Computed values

We ran rev-vdW-DF2 on beta′-AgCd and found that its electronic density of states near the Fermi level (within about 0.2 eV) is 0.249 states/eV per atom and its avg. Fermi velocity v_F is 15.72 10⁵ m/s.

When Al2CaSi2 in P-3m1, trigonal is calculated with DFT (PBE), the electronic density of states near the Fermi level (within about 0.2 eV) is 0.137 states/eV per atom.

When hcp Hf (at 6 gigapascals) is calculated with DFT (PBEsol), the electronic density of states near the Fermi level (within about 0.2 eV) is 0.776 states/eV per atom, the avg. Fermi velocity v_F is 3.509 10⁵ m/s, the arithmetic mean of the Voigt and Reuss shear moduli is 58.40 GPa, the VRH-averaged elastic modulus E is 153.1 GPa, the elastic modulus C11 is 215.9 GPa and the elastic modulus C12 is 92.23 GPa. As measured, Hf (P63/mmc) at ambient pressure has a C12 of 77.2 GPa (single crystal, 300 K). As measured, Hf (hcp, P63/mmc) at ambient pressure has a shear modulus of 56 GPa, a Young's modulus of 138 GPa (294 K) and a C11 of 181 GPa (single crystal).

When hexagonal close-packed Ti (-2.4% (0001) biaxial strain) is calculated with DFT (PBEsol), the electronic density of states near the Fermi level (within about 0.2 eV) is 1.063 states/eV per atom, the avg. Fermi velocity v_F is 2.551 10⁵ m/s, the isotropically averaged Drude plasma energy is 3.806 eV, the ab-plane unscreened plasma frequency is 3.651 eV, the bare c-axis plasma frequency ω_p,c is 4.099 eV and the (ρλ)_avg over directions is 11.79 10⁻¹⁶ Ω m². Measurements on unstrained Ti (P63/mmc) find a plasma energy of 2.52 eV (Drude fit by eye to infrared optical constants).

When TaNb2CN2 in P-6m2 is calculated with r2SCAN meta-GGA, the electronic density of states near the Fermi level (within about 0.2 eV) is 0.392 states/eV per atom, the arithmetic mean of the Voigt and Reuss shear moduli is 201.8 GPa, the VRH-averaged elastic modulus E is 499.7 GPa, the elastic modulus C11 is 582.2 GPa, the elastic modulus C12 is 202.1 GPa and the elastic modulus C13 is 123.6 GPa.

When HfN2Ti2Zr in Amm2, orthorhombic is calculated with LAK, the electronic density of states near the Fermi level (within about 0.2 eV) is 0.430 states/eV per atom.

We ran r2SCAN+rVV10 on perovskite AlCTi3 (-2.25% (001) biaxial strain, out-of-plane dimension fixed) and found that its electronic density of states near the Fermi level (within about 0.2 eV) is 0.538 states/eV per atom, its strain energy E_s is 20.34 meV per atom and its half-trace of the in-plane stress tensor (compression negative) is -10.62 GPa.

When BaFSbZn in P4/nmm, tetragonal (lattice fixed to that of SrZnSbF) is calculated with DFT (PBEsol), the electronic density of states near the Fermi level (within about 0.2 eV) is 0.063 states/eV per atom.

We ran DFT (PBE) on cubic CTi (strained +3.38% in shear between [110] and [001]) and found that its electronic density of states near the Fermi level (within about 0.2 eV) is 0.154 states/eV per atom, its avg. Fermi velocity v_F is 5.360 10⁵ m/s, its isotropically averaged Drude plasma energy is 3.631 eV, its (ρλ)_avg over directions is 22.98 10⁻¹⁶ Ω m², its strain energy E_s is 5.849 meV per atom and its shear stress is 5.542 GPa.

When Cu2SbSn in P-6m2, hexagonal is calculated with LDA (VWN), the electronic density of states near the Fermi level (within about 0.2 eV) is 0.385 states/eV per atom and the avg. Fermi velocity v_F is 8.451 10⁵ m/s.

When δ-Pd2Al3 in P-3m1 is calculated with DFT (PBE), the electronic density of states near the Fermi level (within about 0.2 eV) is 0.242 states/eV per atom.

When CuCd in P4/mmm (on the lattice of PdCd) is calculated with MS2, the electronic density of states near the Fermi level (within about 0.2 eV) is 0.272 states/eV per atom.